Computed values

| Formula | Symmetry | Case | Functional | Remark | Result | observed |
|---|---|---|---|---|---|---|
| NaCl-type tin selenide | - | initial space group Pmmn | LDA | doubtful: it includes the strain energy of another functional's geometry | E_form -0.42 eV/atom | SnSe (SOL-B): formation enthalpy -22.6 kcal/mol (298 K) |
| monoclinic C7H6N2 | P2_1, No. 4 | at 1.5 gigapascals | r2SCAN+D3(BJ) | doubtful | hole effective mass (harmonic mean over directions) 4.988 m0 | - |
| cubic Rb3SbBr6 | Fm-3m, No. 225 | - | revTPSS | - | calculated E_gap 3.01 eV | - |
| triclinic Mo2TiHfO10 | P-1, No. 2 | +2.4% [001] uniaxial strain, lateral dimensions fixed | PBEsol | doubtful | hole effective mass (harmonic mean over directions) 0.674 m0 | - |
| MoCrIr6 | P4/mmm | -4.5% uniaxial strain along [100] | PBEsol | - | net spin moment 0.22 μB/atom | - |
| rhombohedral CdSrS2O8 | R-3, No. 148 | - | r²SCAN | - | electron effective mass 0.60 m0 | - |
| cubic titanium nitride (TiN) | Pm-3m, No. 221 | - | SCAN+rVV10 | - | E_form -0.93 eV/atom | TiN (face-centred cubic, Fm-3m): formation enthalpy -336.6 kJ/mol, or -1.744 eV/atom (298 K) |
| 15R-zinc sulfide | R3m, No. 160 | - | Stillinger-Weber (force field) | - | average volume per atom 19.8 Å³ per atom | volume 19.85 Å³/atom (15-layer polytype, diffraction) |